Experiment gives RuB2 (Pmmn) a bulk modulus of 281 GPa (X-ray diffraction under pressure). With DFT-r2SCAN, we obtain for ReB2-type ruthenium diboride a bulk modulus of 312 GPa.

With DFT-r2SCAN, we obtain for Ta2WMo3 (P-3m1) an energy of formation of -0.2 eV per atom.

With r2SCAN+rVV10, we obtain for WMoS4 (#59) (temperature: 300) a lattice thermal conductivity along c at 300 K by the Boltzmann equation in r2SCAN of 73.20 W/(m K).

Calculations on MgHgS2 (#166) (wavelength: 193) with HSE06 with independent particles, at long wavelengths yield a long-wave refractive index by independent particles on HSE06's bands of 2.26 and a long-wave birefringence by independent particles on HSE06's bands of 0.657.

Calculations on Hg3TeO6 (#206) (temperature: 300) with Boltzmann equation in PET-MAD, on a structure that the potential relaxed and DFT didn't yield a share of the lattice thermal conductivity that is tunnelling between modes at 300 K by the Boltzmann equation in a learned potential of 20.00 %, a share of the heat-carrying phonons' scattering that is by four-phonon collisions at 300 K by the Boltzmann equation in a learned potential of 7.0 %, a free path beyond which half of the heat is carried at 300 K by the Boltzmann equation in a learned potential of 52.7 nm, a lattice thermal conductivity along a at 300 K by the Boltzmann equation in a learned potential of 1.70 W/(m K), a lattice thermal conductivity along b at 300 K by the Boltzmann equation in a learned potential of 1.70 W/(m K) and a lattice thermal conductivity along c at 300 K by the Boltzmann equation in a learned potential of 1.70 W/(m K).

Calculations on Cs6Ni3Sb2P4 (#63) with DFT-r2SCAN yield a shear modulus of 9 GPa and a Young's modulus of 24 GPa.

With DFT-r2SCAN, we obtain for BaCaYInTe4 (#10) a density of 5.11 g/cm³, an energy above competing phases of 46 meV/atom and a cohesive energy of 4.04 eV/atom.

Calculations on Cs3Ag (#63) with DFT-r2SCAN yield a density of 2.45 g/cm³, an energy above competing phases of 36 meV/atom, a cohesive energy of 1.19 eV/atom and a states at Fermi level of 0.67 per eV per atom.

With r2SCAN with the gap of G₀W₀@r2SCAN, with independent particles, we obtain for Hf2CoRhSb2 (I-42d) (gap: G0W0, wavelength: 365, period: 100, width: 30, height: 150) a film's refractive index n at 365 nm of 4.45 and a film's extinction coefficient k at 365 nm of 2.37.

Calculations on Zn2SiO4 (I-42m) with TASK yield a calculated excess of the least direct gap over the band gap in TASK of 0.49 eV.

With DFT-r2SCAN, we obtain for SrCa4Ir (#87) a net moment of 0.0 μB per atom.

Calculations on Nb2GaN (#194) with DFT-r2SCAN yield a volume of 14 Å³ per atom.

With DFT-r2SCAN, we obtain for NaAg5Si3O9 (P212121) a density of 5.36 g/cm³, an energy above competing phases of 50 meV/atom and a cohesive energy of 4.76 eV/atom.

With DFT-r2SCAN, we obtain for V3SbO10 (#1) an energy of formation of -2.2 eV per atom.

Calculations on the (10-10) surface of Rb2KAg9Au6 (P6/mmm) with DFT-r2SCAN yield a surface energy of 0.7 J/m².

With r2SCAN+rVV10, we obtain for the (210) surface plane of Sn4SiTe5 (#1) a surface energy of 0.3 J/m².